- Y2O3 (space group R-3): HSE volume per atom 14.9 Å^3/atom; vs measured: Y2O3 (Ia-3): volume = 14.89 Å³/atom (diffraction)
- BiIn (space group P63/mmc): r²SCAN volume per atom 29.6 Å^3/atom; vs measured: BiIn (P4/nmm): volume = 29.88 Å³/atom (diffraction)
- BiNaCl4 (space group P21/c): r²SCAN volume per atom 28.7 Å^3/atom
- cubic ThBaO3: r²SCAN volume per atom 19.1 Å^3/atom; vs measured: volume = 17.98 Å³/atom (diffraction)
- 2H-TaSe2 (space group P63/mmc): r²SCAN volume per atom 23.4 Å^3/atom; vs measured: volume = 21.58 Å³/atom (diffraction)
- InZn4PTe4 (space group R3m): HSE06+D3 volume per atom 27.0 Å^3/atom
- Al2ZnB6 (space group R-3m), no spin: r²SCAN+rVV10 volume per atom 8.9 Å^3/atom
- HfSe (space group P4/nmm): r²SCAN+D4 volume per atom 19.9 Å^3/atom
- Co7Pt (space group Fm-3m): r²SCAN volume per atom 11.6 Å^3/atom
- IrSbSe (space group Pmn21): r²SCAN volume per atom 20.9 Å^3/atom
- ZnCuLi4Si2 (space group I-42d): r²SCAN volume per atom 12.8 Å^3/atom
- Mo2SiSe4S2 (space group P-3m1): r²SCAN+rVV10 volume per atom 19.8 Å^3/atom
- VBe2C2 (space group P63/mmc): r²SCAN volume per atom 7.6 Å^3/atom
- vaterite-type LuBO3 (space group C2/c): PBE0 volume per atom 10.5 Å^3/atom; vs measured: LuBO3 (R-3c): volume = 11.31 Å³/atom (diffraction)
- Sn2Cd2Sb3 (space group R-3m): rev-vdW-DF2 volume per atom 28.4 Å^3/atom
- CuAgBaSiTe4 (space group I-4): HSE06+D3 volume per atom 28.8 Å^3/atom
- In2MgP12N22 (space group Pm): r²SCAN volume per atom 13.1 Å^3/atom
- Pd2Ag2Zn (space group I4/mmm): r²SCAN volume per atom 15.5 Å^3/atom
- GaInAsP (space group I212121): HSE volume per atom 24.2 Å^3/atom
- TiMnPbBaO6 (space group R3m): r²SCAN+U volume per atom 12.1 Å^3/atom
- Ca3Ba3Na (space group I4mm): r²SCAN volume per atom 52.7 Å^3/atom
- W3O13P2 (space group P-1): r²SCAN+rVV10 volume per atom 13.8 Å^3/atom; vs measured: W3O13P2 (Pnma): volume = 13.77 Å³/atom (diffraction)
- MnLa2BaS5 (space group I4/mcm): r²SCAN volume per atom 24.7 Å^3/atom; vs measured: volume = 24.40 Å³/atom (diffraction)
- Au3Sn2Si3P6 (space group I-43m): r²SCAN+rVV10 volume per atom 19.5 Å^3/atom
- Hf2BeGeTe (space group P-6m2): r²SCAN+rVV10 volume per atom 18.0 Å^3/atom
- IrGeP (space group Pmn21): r²SCAN volume per atom 15.9 Å^3/atom
- NaKSb2O6 (space group R-3): r²SCAN volume per atom 14.2 Å^3/atom
- Li3Ti4O8 (space group P-4m2): GGA-PBEsol volume per atom 9.1 Å^3/atom
- Ga3Mg6Li (space group P63mc): r²SCAN volume per atom 20.1 Å^3/atom
- ScTi4N4 (space group I4/m): r²SCAN volume per atom 10.9 Å^3/atom
- Sn17Ge6 (space group I-43m): r²SCAN volume per atom 35.1 Å^3/atom
- V2O5 (space group C2/m): r²SCAN+U+rVV10 volume per atom 12.5 Å^3/atom; vs measured: V2O5 (Pmmn): volume = 12.80 Å³/atom (292 K, diffraction)